DFT results

Compound & Space group & Case & experiment & Method & Result \\
\hline
orthorhombic K₂Ti₂O₅ & Pbam & element: O & - & r²SCAN & mean screening shift of O 1s 1.29 eV \\
tetragonal Ta₄Bi & I4/mmm & - & - & r2SCAN+rVV10 & theoretical band gap 0.00 eV \\
cubic CuTi₁₅C₆N₁₀ & Im3̄m & non-spin-polarized & - & r²SCAN & energy of formation -1.45 eV/atom \\
triclinic NiFeHfTi₂Mo₁₇S₃₉ & P1 & - & - & r²SCAN & bulk modulus 50 GPa \\
rhombohedral CaLa₂SnO₆ & R3̄ & - & - & r²SCAN & energy of formation -3.09 eV/atom \\
trigonal CsSc₆Te₆Se₃ & P3̄1m & - & - & r2SCAN+rVV10 & shear modulus 14 GPa; Young's modulus 36 GPa \\
FeCoSi2 & P21 & (100) surface & - & RPBE & adsorption energy of H by RPBE -0.15 eV \\
rhombohedral Y₂Cu₁₅ & R3̄m & - & - & r²SCAN & net moment 0.00 μB/atom \\
monoclinic HgTi₂S₄ (001) surface & P2/m & slab: large & - & r²SCAN & adsorption energy of H by r2SCAN 0.33 eV; adsorption energy of OH by r2SCAN 0.46 eV; adsorption energy of H less that of OH by r2SCAN -0.13 eV \\
trigonal Ta₅Au₄C₃ & P3̄m1 & - & - & r²SCAN & energy of formation -0.46 eV/atom \\
monoclinic CsK(SH)(SeH) & P2₁ & - & - & r2SCAN+rVV10 & volume 27.4 Å³/atom \\
orthorhombic LaZn₂AlSi (010) surface & Imm2 & - & - & r2SCAN+rVV10 & work function 3.76 eV \\
cubic LuTi₇N₈ & Fm3̄m & - & - & r²SCAN & theoretical band gap 0.00 eV \\
Ba2MgMoO6 & Fm-3m & (110) surface & - & r2SCAN+rVV10 & surface energy 1.31 J/m2 \\
rhombohedral TiVC & R3̄m & - & - & r²SCAN & shear modulus 76 GPa; Young's modulus 201 GPa \\
monoclinic Hg₂InGa₂AlS₈ & C2 & - & - & DD-RSH-CAM & theoretical band gap by DD-RSH-CAM 3.24 eV \\
orthorhombic Li₃Ti₃Nb₅Co₈Si₈ & Amm2 & - & - & r²SCAN & theoretical least direct gap 1.26 eV \\
Cd2ZnSe3 & Imm2 & - & Cd2ZnSe3 (alloy, P63mc): band gap = 1.99 eV (295 K, photoluminescence) & HSE06 & theoretical band gap 1.71 eV \\
monoclinic PdS₂ & P2₁/c & - & - & HSE06 & theoretical least direct gap 1.93 eV \\
tetragonal LiMgOF (110) surface & P4/mmm & - & - & r²SCAN & surface energy 0.90 J/m2 \\
Y2AuIn & Fm-3m & neutral In vacancy, In-rich & - & r²SCAN & defect formation energy 1.65 eV \\
Ba2MgHgP2F2 & P-4m2 & - & - & G0W0 with spin-orbit coupling & theoretical band gap 1.97 eV \\
orthorhombic K₂MgTe₂ (010) surface & Ibam & - & - & r2SCAN+rVV10 & semilocal ionisation energy 4.28 eV; semilocal electron affinity 1.32 eV \\
Tl4ZrTe4 & R-3 & - & - & r2SCAN+rVV10 & shear modulus 8 GPa; Young's modulus 22 GPa \\
trigonal Bi₂SF₄ & P3̄m1 & - & - & r2SCAN+rVV10 & energy of formation -1.81 eV/atom \\
orthorhombic BeSiAs₂ & Pmc2₁ & - & - & r2SCAN+rVV10 & energy of formation -0.28 eV/atom \\
Ba4TiBi4 & P-43n & - & - & HSE06 & theoretical least direct gap 1.36 eV; theoretical band gap with spin-orbit coupling 0.93 eV \\
orthorhombic Cs₂ZrSnTe₄ & Pbcm & - & - & r2SCAN+rVV10 & volume 37.6 Å³/atom \\
hexagonal La₂Pd₃Ga₇ (101̄0) surface & P6̄m2 & - & - & the study of adsorption in HSE06+D4 (starting from r2SCAN's structures) & adsorption energy of H by HSE06+D4 -0.49 eV; adsorption energy of CO by HSE06+D4 -0.94 eV; adsorption energy of H less that of CO by HSE06+D4 0.45 eV \\
hexagonal CsRbSi₄O₉ & P6₃ & - & - & r²SCAN & energy of formation -2.84 eV/atom \\
orthorhombic SrCaSiB₂O₇ & Cmm2 & ion: Mn2+ & - & a hybrid's calculation of manganese's light (HSE06 ΔSCF on r2SCAN+U's structure, scaled to measurement) & energy of Mn²⁺'s emission 2.09 eV \\
triclinic Cu₂HfI₆ & P1̄ & - & - & r2SCAN+rVV10 & volume 34.6 Å³/atom \\